Calculated properties

CrTaC (P3m1, #156), biaxial ε$_{∥}$ = +1.5%, (11$\bar{2}$0) plane by r2SCAN => electronic DOS in a window of about ±0.2 eV centered on the Fermi energy 0.446 states/eV per atom, mean Fermi speed 3.935 10⁵ m/s, total energy per atom referenced to zero strain 8.948 meV per atom, mean in-plane normal stress in the tension-positive convention 7.870 GPa
Ga$_{5}$InP$_{5}$As (P3m1, #156) by PBEsol => volume per atom 21.4 Å^3/atom
NbCo$_{2}$Si$_{2}$ (I4/mmm, #139) by PBEsol => volume per atom 12.5 Å^3/atom
AlIn3SbAs3 (Pm) by PBEsol => G$_{VRH}$ 25.46 GPa, E$_{VRH}$ 66.03 GPa, Poisson's ratio from the Hill-averaged bulk and shear moduli 0.297, Vickers hardness predicted by an empirical model 3.844 GPa, isotropic aggregate V$_{P}$ 4.084 km/s, shear sound speed (polycrystalline) 2.195 km/s
SnPd$_{3}$Mg$_{2}$ (P$\bar{3}$m1, #164) by OFR2 => volume per atom 16.1 Å^3/atom
HfSnO$_{3}$ (R3m, #160) by PBEsol => calculated VBM–CBM gap 2.66 eV
Ca$_{4}$AsSbO (I4mm, #107) by PET-OMat-S+D3(BJ) (machine-learned potential) => K$_{0}$ 54 GPa
InGa4P3As2 (R3m), +0.5% uniaxial strain along [11-20] by r2SCAN => lowest q = 0 optical phonon frequency ν$_{opt}$ (minus sign if imaginary) 45.06 1/cm
TaSi$_{2}$C$_{3}$ (P3m1, #156), uniaxial strain ε = -1% along [0001] by MACE-MPA-0 (machine-learned potential) => volume per atom 11.8 Å^3/atom
B1 InSe, uniaxial strain ε = +3% along [001] by rev-vdW-DF2 (remark: without LO-TO splitting) => highest optical phonon frequency at Γ 109 1/cm [experiment: unstrained InSe (gamma (layered), R3m): highest zone-centre phonon = 227 cm⁻¹ (Raman)]
NbInO$_{4}$ (P2/c, #13), under an applied pressure of 2 GPa by HSE06+BSE => ground-state direct-exciton binding energy 0.547 eV, energy of the first bright exciton 4.569 eV, 589 nm refractive index with excitonic contributions included 2.300
ordered Rb$_{0.5}$Li$_{0.5}$Cl (P4/nmm, #129) by PBEsol (remark: doubtful) => orientationally averaged effective hole mass (harmonic average) 1.018 m₀
CuGe$_{2}$Bi$_{3}$ (Imm2, #44) by r2SCAN+SOC (remark: doubtful: it includes the strain energy of another functional's geometry) => formation energy 0.26 eV atom⁻¹
TiCoAl2 (P4/mmm) by HSE06 => calculated VBM–CBM gap 0.00 eV
RhCu$_{5}$Nb$_{6}$ (C2/m, #12) by PBEsol => electronic DOS in a window of about ±0.4 eV centered on the Fermi energy 0.747 states/eV per atom, maximum zone-centre vibrational frequency of the computational cell 279.1 1/cm, energy of mixing ΔE$_{mix}$ (reference states: NbRh and NbCu, both in space group P2/m) -5.131 meV per atom
PtAu2Cu4 (I4/mmm) by HSE06 => electronic DOS in a window of about ±0.2 eV centered on the Fermi energy 0.226 states/eV per atom
Ba3Al2MoO9 (P-3m1), at 4 GPa by HSE06 (remark: without LO-TO splitting) => highest optical phonon frequency at Γ 786 1/cm
B$_{4}$AsP$_{3}$ (Cm, #8) by HSE06 (remark: doubtful: it includes the strain energy of another functional's geometry) => energy of mixing ΔE$_{mix}$ (reference states: BP and BAs, both in space group P63mc) 13.34 meV per atom
AlCsSe$_{2}$ (C2/c, #15) by PBEsol => calculated VBM–CBM gap 2.78 eV
Li6AsP (P-3m1), 2 + 2 superlattice by PBEsol => formation energy -0.71 eV atom⁻¹
SnCdP$_{2}$ (I$\bar{4}$2d, #122), using the ZnSnP$_{2}$ cell parameters by HSE03 => calculated direct band gap 1.660 eV [experiment: unstrained SnCdP2 (I-42d): band gap = 1.23 eV (77 K, direct, A transition, photoluminescence)]
L12 Ni$_{3}$Mn, uniaxial strain ε = -1% along [110] by PBEsol => volume per atom 10.7 Å^3/atom [experiment: unstrained Ni3Mn (Pm-3m): volume = 11.60 Å³/atom (diffraction)]
CsInMo2O8 (P-3m1) by HSE06 => crystallographic density D$_{x}$ 3.781 g/cm3, mean nearest-neighbor separation 1.910 Å, a 5.872 Å, unit-cell parameter c 8.346 Å, avg. NN distance at the Cs site (20 neighbors) 3.699 Å
PdYAs (P6$_{3}$mc, #186) by MACE-MPA-0 (machine-learned potential) (remark: without LO-TO splitting) => highest optical phonon frequency at Γ 200 1/cm
TiCuGe (P4/nmm), on the lattice of ZrCuGe by HSE06 => electronic DOS in a window of about ±0.2 eV centered on the Fermi energy 0.427 states/eV per atom
Ta2W3Ge (R-3m) by r2SCAN => crystallographic density D$_{x}$ 16.30 g/cm3, mean nearest-neighbor separation 2.753 Å, a 5.211 Å, unit-cell parameter c 12.81 Å, avg. NN distance at the W site (6 neighbors) 2.608 Å
AlPdZrMg (F$\bar{4}$3m, #216) by HSEsol+SOC => electronic DOS in a window of about ±0.2 eV centered on the Fermi energy 0.370 states/eV per atom, mean Fermi speed 6.218 10⁵ m/s
Ca$_{2}$SCl$_{2}$ (R$\bar{3}$m, #166) by PET-OMat-S+D3(BJ) (machine-learned potential) => volume per atom 25.3 Å^3/atom
Ba2SH2 (P-3m1) by r2SCAN => conduction-band effective mass 0.70 m₀
Bi$_{2}$SrBaS$_{5}$ (Cm, #8) by HSE06 => calculated direct band gap 2.059 eV
Au$_{2}$VZr$_{5}$ (P$\bar{4}$m2, #115) by r2SCAN (remark: not the ground state) => volume per atom 20.1 Å^3/atom
TiPdS2 (P-6m2) by LDA+SOC => calculated VBM–CBM gap 0.00 eV